Computed values

compound; space group; case; theory; remark; result; lab value
SnSiO4; Cmmm; V substituting for Sn, 1 in 4; PBEsol+SOC; doubtful; computed widest gap near the Fermi level 0.905 eV; -
BeZn4S5; R3m, #160; -; r²SCAN; -; "computed widest gap near the Fermi level 3.051 eV; computed gap between filled and empty levels 3.051 eV"; -
Pb2HfSnO6; R3, #146; -; GGA-PBEsol; -; "computed widest gap near the Fermi level 2.840 eV; computed gap between filled and empty levels 2.840 eV"; -
Ca2GeS4; P21, #4; -; HSE06; -; "computed widest gap near the Fermi level 3.546 eV; computed gap between filled and empty levels 3.546 eV"; -
Cd4Zn2Se5Te; P3m1, #156; -; CAM-B3LYP; -; "computed widest gap near the Fermi level 3.190 eV; computed gap between filled and empty levels 3.190 eV"; -
Ba4Ta2O9; P63/m, #176; -; HSE06; -; "computed widest gap near the Fermi level 5.647 eV; computed gap between filled and empty levels 5.647 eV"; -
ordered Sc0.2Al0.8N; I-4m2, #119; neutral Al vacancy (site 1 of 2), supercell of 50 atoms; optPBE-vdW; -; "computed widest gap near the Fermi level 1.988 eV; computed gap between filled and empty levels 0.398 eV"; Sc0.2Al0.8N (alloy, P63mc): band gap 5.0 eV (film, absorption edge from spectroscopic ellipsometry)
4H-tin disulfide; -; substitutional Er impurity at the Sn site, 1-in-8 replacement; HSE06; doubtful; "computed widest gap near the Fermi level 1.012 eV; net spin moment of the cell 4 μB"; undoped SnS2 (4-layer polytype, P63mc): band gap 2.22 eV (optical absorption)